Simulation summary

revTPSS predicts that cubic MnAg₃ in Pm3̄m (remark: not the ground state) has a volume per atom of 16.4 Å³/atom.
PET-OMat-S (machine-learned potential) gives monoclinic Rb₃TaSeTe₃ in Cm (Cm site ordering, fraction of unlike pairs = 47%) a volume per atom of 43.8 Å³/atom.
PBEsol predicts that tetragonal Pd₈Te in I4/mmm (+1.5% [110] uniaxial strain) has a volume per atom of 15.2 Å³/atom.
PBEsol gives Cd4SeTeS2 in Amm2 (-0.8% biaxial strain in the (100) plane) a volume per atom of 27.4 Å³/atom.
HSE06 predicts that trigonal Ca₃Ga₃Si₂SbO₁₄ in P321 ((0001)-plane biaxial strain: -1.5%) has a volume per atom of 12.2 Å³/atom.
HSE06+D3(BJ) gives monoclinic LiH₄PCO₃ in P2₁/c (+2.4% [010] uniaxial strain) a volume per atom of 9.7 Å³/atom. Measurements on unstrained LiH4PCO3 (P21/c) find a volume of 9.95 Å³/atom (85 K, diffraction).
MACE-MPA-0 (machine-learned potential) predicts that Gd3NiAl3Ge2 in P-62m has a volume per atom of 19.9 Å³/atom.
PET-OMat-S (machine-learned potential) gives orthorhombic Ti₂Pt₃Ni₃ in Pmmm (+1% [010] uniaxial strain) a volume per atom of 13.6 Å³/atom.
r2SCAN gives thortveitite-type indium disilicate (-1.6% [001] uniaxial strain) a volume per atom of 12.0 Å³/atom. In the lab, unstrained In2Si2O7 (C2/m) shows a volume of 11.89 Å³/atom (300 K, diffraction).
HSE06+D3 gives monoclinic Mg₂CdI₆ in C2/m a volume per atom of 36.2 Å³/atom.
MACE-MPA-0 (machine-learned potential) predicts that orthorhombic Zr₂CdN in Cmcm has a volume per atom of 17.2 Å³/atom.
r²SCAN+D3(BJ) predicts that CH3Br in Cmc21 has a volume per atom of 12.9 Å³/atom.
PBEsol predicts that tetragonal LaCuGa₃ in I4mm (-1% [110] uniaxial strain) has a volume per atom of 18.4 Å³/atom. Experiment gives unstrained LaCuGa3 (I4mm) a volume of 19.17 Å³/atom (293 K, diffraction).
LAK gives rhombohedral Fe₃NiSi₄ in R3 (external pressure of 5 GPa) a volume per atom of 10.8 Å³/atom.
HSE06 predicts that ScCa2TaO6 in Fm-3m has a volume per atom of 12.9 Å³/atom.
r2SCAN predicts that trigonal KLaFeCl₆ in P312 has a volume per atom of 30.6 Å³/atom.